RuPt2AgRh4 in R-3m | DFT-PBEsol | density of states within about 0.2 eV of the Fermi level 1.370 states/eV per atom | spin polarisation near the Fermi level -7.06 % | largest spin moment on one atom 1.137 μB
Ni2CuIn2 in P-3m1, (0001)-plane biaxial strain: +1.5% | DFT-PBEsol | density of states within about 0.2 eV of the Fermi level 0.583 states/eV per atom | energy relative to the unstrained cell 4.495 meV/atom | mean in-plane stress, positive in tension 3.138 GPa
Pd2NiSn4 in C2/m | WC | density of states within about 0.2 eV of the Fermi level 0.399 states/eV per atom
Pd3In in Fm-3m | SCAN+rVV10 | density of states within about 0.2 eV of the Fermi level 0.380 states/eV per atom | mean Fermi velocity 7.066 10⁵ m/s
rock-salt zinc telluride | DFT-HSE06 | density of states within about 0.2 eV of the Fermi level 0.376 states/eV per atom | mean Fermi velocity 6.522 10⁵ m/s
ScTaFeGe2 in C2/m, keeping the ScZrFeGe2 lattice | r2SCAN+rVV10 | density of states within about 0.2 eV of the Fermi level 0.453 states/eV per atom
YFe2S6 in P-31m | DFT-r2SCAN | density of states within about 0.2 eV of the Fermi level 0.776 states/eV per atom | spin polarisation near the Fermi level -19.05 % | largest spin moment on one atom 2.091 μB
ordered WSe0.5Te1.5 in Pm, (001)-plane biaxial strain: +2.25% | HSE06+D3(BJ) | density of states within about 0.2 eV of the Fermi level 0.116 states/eV per atom
MgIrSn2 in Cmcm, ε_[001] = -3%, uniaxial | DFT-r2SCAN | density of states within about 0.2 eV of the Fermi level 0.273 states/eV per atom | energy relative to the unstrained cell 7.416 meV/atom | uniaxial stress, positive in tension -3.847 GPa
A15 Cr3Ge, ε_[111] = +1%, uniaxial | AM05 | density of states within about 0.2 eV of the Fermi level 0.751 states/eV per atom | energy relative to the unstrained cell 1.235 meV/atom | uniaxial stress, positive in tension 3.441 GPa
W2CoAg in Pmm2, at 4 GPa | rev-vdW-DF2 | density of states within about 0.2 eV of the Fermi level 0.817 states/eV per atom | mean Fermi velocity 3.303 10⁵ m/s
TiAu4 in I4/m, ε_[110] = -1.5%, uniaxial | HSE12 | density of states within about 0.2 eV of the Fermi level 0.297 states/eV per atom | energy relative to the unstrained cell 1.093 meV/atom | uniaxial stress, positive in tension -0.961 GPa
Ta5Ag3 in C2/m | DFT (LDA) | density of states within about 0.2 eV of the Fermi level 0.862 states/eV per atom
In2B3NSb4 in R3m | DFT-PBEsol | density of states within about 0.2 eV of the Fermi level 0.277 states/eV per atom
RhCo7 in Fm-3m, +4.5% biaxial strain in the (001) plane, other dimensions held | DFT-r2SCAN | density of states within about 0.2 eV of the Fermi level 0.707 states/eV per atom | spin polarisation near the Fermi level -59.54 % | largest spin moment on one atom 2.058 μB
Mn2FeNi2CoAl2 in P-4m2 | DFT-r2SCAN (remark: doubtful: the cells may be in different spin or electronic states, so their differences needn't come from the stated change) | density of states within about 0.2 eV of the Fermi level 0.409 states/eV per atom | spin polarisation near the Fermi level 92.28 % | largest spin moment on one atom 3.263 μB
LuCu2Si in Cmcm | DFT-PBEsol | density of states within about 0.2 eV of the Fermi level 0.420 states/eV per atom
Hf2ZrSe4Te2 in P-3m1, ε_biax = +1.5% in the (0001) plane, all other strains zero | rev-vdW-DF2 | density of states within about 0.2 eV of the Fermi level 0.185 states/eV per atom | energy relative to the unstrained cell 4.326 meV/atom | mean in-plane stress, positive in tension 1.698 GPa
MnFe6Pt in Pmm2, keeping the MnFe6Ni lattice | BEEF-vdW | density of states within about 0.2 eV of the Fermi level 0.898 states/eV per atom | spin polarisation near the Fermi level 15.99 % | largest spin moment on one atom 2.744 μB
VPtS2Te2 in P2/m | rSCAN | density of states within about 0.2 eV of the Fermi level 0.391 states/eV per atom | spin polarisation near the Fermi level 44.89 % | largest spin moment on one atom 1.660 μB
lanthanum manganese oxide in Pm-3m | rev-vdW-DF2 | density of states within about 0.2 eV of the Fermi level 0.249 states/eV per atom | spin polarisation near the Fermi level -30.14 % | largest spin moment on one atom 3.116 μB; vs experiment: LaMnO3 (orthorhombic perovskite, Pnma): ordered moment 3.87 μB (powder, for Mn, earlier experiment)
IrRh6Cd in P4/mmm | r2SCAN+SOC (remark: doubtful: the average over energy may be far from the value at the Fermi level itself, and can even change the other way) | density of states within about 0.2 eV of the Fermi level 1.014 states/eV per atom
Ta5Hf3 in P4/mmm | LDA+SOC | density of states within about 0.2 eV of the Fermi level 1.526 states/eV per atom
MoCo3Si5 in P3m1 | DFT-r2SCAN | density of states within about 0.2 eV of the Fermi level 0.211 states/eV per atom
La4Al2O in I4/mmm | DFT (LDA) | density of states within about 0.2 eV of the Fermi level 0.877 states/eV per atom
RhPt2Cu4Ni in I4/mmm, ε_biax = -1.5% in the (001) plane, all other strains zero | DFT-r2SCAN | density of states within about 0.2 eV of the Fermi level 1.226 states/eV per atom | energy relative to the unstrained cell 8.276 meV/atom | mean in-plane stress, positive in tension -7.373 GPa
Mg3Pt4Ga in P4/mmm | DFT-r2SCAN | density of states within about 0.2 eV of the Fermi level 0.253 states/eV per atom | shear modulus (Hill average) 56.38 GPa | Young's modulus (Hill average) 149.9 GPa | elastic constant C11 212.5 GPa | elastic constant C12 101.6 GPa | elastic constant C13 127.8 GPa
Mg2AlSi2 in Immm, +1.6% uniaxial strain along [010], other dimensions held | N12-SX | density of states within about 0.2 eV of the Fermi level 0.278 states/eV per atom
Pb2In2S3Po2 in P-3m1 | optB88-vdW | density of states within about 0.2 eV of the Fermi level 0.121 states/eV per atom
Ni5AgSe in P4/mmm, keeping the Pd5AgSe lattice | r2SCAN+rVV10 | density of states within about 0.2 eV of the Fermi level 1.534 states/eV per atom
PdCo2Sn4 in C2/m, (100)-plane biaxial strain: +0.8% | DFT-HSE06 | density of states within about 0.2 eV of the Fermi level 0.373 states/eV per atom
Mn2Ir in Fd-3m | DFT-PBEsol | density of states within about 0.2 eV of the Fermi level 1.315 states/eV per atom | spin polarisation near the Fermi level 41.17 % | largest spin moment on one atom 0.839 μB